First-principles data

## Tl$_{3}$TaTe$_{4}$ (110) surface (I-43m, cubic)
HSE06, with the vacuum from r2SCAN+rVV10 results
ionisation energy by HSE06: 5.19 eV
electron affinity by HSE06: 3.24 eV

## CuBr (P63/mmc), (0001) surface
HSE06, with the vacuum from r2SCAN+rVV10 results
ionisation energy by HSE06: 6.42 eV
electron affinity by HSE06: 4.33 eV

## AgPbOBr (001) surface (P4/nmm, tetragonal)
HSE06, with the vacuum from r2SCAN+rVV10 results
ionisation energy by HSE06: 5.14 eV
electron affinity by HSE06 at the most stable face: 3.89 eV

## 2H-SiC (P63mc), (10-10) surface
HSE06, with the vacuum from r2SCAN results
ionisation energy by HSE06: 6.13 eV
electron affinity by HSE06: 2.97 eV
experimental value: SiC (6H, P63mc): electron affinity 3.9 eV (298 K); SiC (cubic, F-43m): ionisation energy 7 eV (photoemission threshold)

## SbO(AsO$_{4}$) (C2/c, monoclinic), (110) slab
HSE06, with the vacuum from r2SCAN+rVV10 results
ionisation energy by HSE06: 11.63 eV
electron affinity by HSE06: 7.54 eV

## CuAlSiSe$_{4}$ (100) surface (I-4, tetragonal)
HSE06, with the vacuum from r2SCAN+rVV10 results
ionisation energy by HSE06: 6.81 eV
electron affinity by HSE06: 3.71 eV

## InSbO$_{4}$ (100) surface (Cmmm, orthorhombic)
HSE06, with the vacuum from r2SCAN+rVV10 results
ionisation energy by HSE06: 8.71 eV
electron affinity by HSE06: 6.15 eV

## ThTeF$_{2}$ (011) surface (Pmmn, orthorhombic)
HSE06, with the vacuum from r2SCAN+rVV10 results
ionisation energy by HSE06: 5.20 eV
electron affinity by HSE06 at the most stable face: 3.08 eV

## YBiCl$_{6}$ (100) surface (Amm2, orthorhombic), against: GaAs
HSE06, with the vacuum from r2SCAN+rVV10 results
ionisation energy by HSE06: 7.58 eV
electron affinity by HSE06: 3.52 eV

## BiO(IO3) (Pca21), (010) surface
HSE06, with the vacuum from r2SCAN+rVV10 results
ionisation energy by HSE06: 6.58 eV
electron affinity by HSE06 at the most stable face: 2.90 eV

## CdCl$_{2}$ (0001) surface (P-3m1, trigonal)
HSE06, with the vacuum from r2SCAN+rVV10 results
ionisation energy by HSE06: 8.89 eV
electron affinity by HSE06: 3.89 eV

## Hf2Br6Cl (P-1), (001) surface, against: TiO2
HSE06, with the vacuum from r2SCAN+rVV10 results
ionisation energy by HSE06: 5.06 eV
electron affinity by HSE06: 3.94 eV

## CuAlS2 (Pmc21), (010) surface, against: water
HSE06, with the vacuum from r2SCAN+rVV10 results
ionisation energy by HSE06: 5.81 eV
electron affinity by HSE06: 2.70 eV

## YLF (LiYF$_{4}$), (112) slab, against: GaAs
HSE06, with the vacuum from r2SCAN+rVV10 results
ionisation energy by HSE06: 10.59 eV
electron affinity by HSE06: 0.19 eV

## RbNaLi4Sb2 (R-3m), (01-18) surface
HSE06, with the vacuum from r2SCAN+rVV10 results
ionisation energy by HSE06: 3.17 eV
electron affinity by HSE06: 1.96 eV

## Ba4ZnO2N2 (I4/mmm), (110) surface
HSE06, with the vacuum from r2SCAN+rVV10 results
ionisation energy by HSE06: 2.83 eV
electron affinity by HSE06: 1.49 eV

## KLiSb$_{2}$O$_{6}$ (11-20) surface (R3, rhombohedral)
HSE06, with the vacuum from r2SCAN+rVV10 results
ionisation energy by HSE06: 7.29 eV
electron affinity by HSE06 at the most stable face: 4.66 eV

## CdBr$_{2}$ (0001) surface (R-3m, rhombohedral)
HSE06, with the vacuum from r2SCAN+rVV10 results
ionisation energy by HSE06: 7.99 eV
electron affinity by HSE06: 3.92 eV

## K$_{6}$CuBiO$_{2}$ (100) surface (C2/m, monoclinic)
HSE06, with the vacuum from r2SCAN+rVV10 results
ionisation energy by HSE06: 1.96 eV
electron affinity by HSE06: 0.77 eV

## SrSnO$_{3}$ (101) surface (Imma, orthorhombic), against: InP
HSE06, with the vacuum from r2SCAN+rVV10 results
ionisation energy by HSE06: 5.92 eV
electron affinity by HSE06: 2.35 eV
experimental value: SrSnO3 (Pnma): ionisation energy 7.923 eV (film, 11 nm, in situ UPS)

## K2CdBr2F2 (I4/mmm), (001) surface
HSE06, with the vacuum from r2SCAN+rVV10 results
ionisation energy by HSE06: 7.68 eV
electron affinity by HSE06: 3.05 eV

## Tl$_{4}$SiO$_{4}$ (110) surface (I-4, tetragonal)
HSE06, with the vacuum from r2SCAN results
ionisation energy by HSE06: 5.36 eV
electron affinity by HSE06: 2.39 eV

## W$_{2}$O$_{5}$Cl$_{2}$ (100) surface (Fmm2, orthorhombic)
HSE06, with the vacuum from r2SCAN+rVV10 results
ionisation energy by HSE06: 8.99 eV
electron affinity by HSE06 at the most stable face: 5.78 eV

## CuGaSiTe$_{4}$ (110) surface (I-4, tetragonal), against: TiO2
HSE06, with the vacuum from r2SCAN+rVV10 results
ionisation energy by HSE06: 5.63 eV
electron affinity by HSE06: 4.07 eV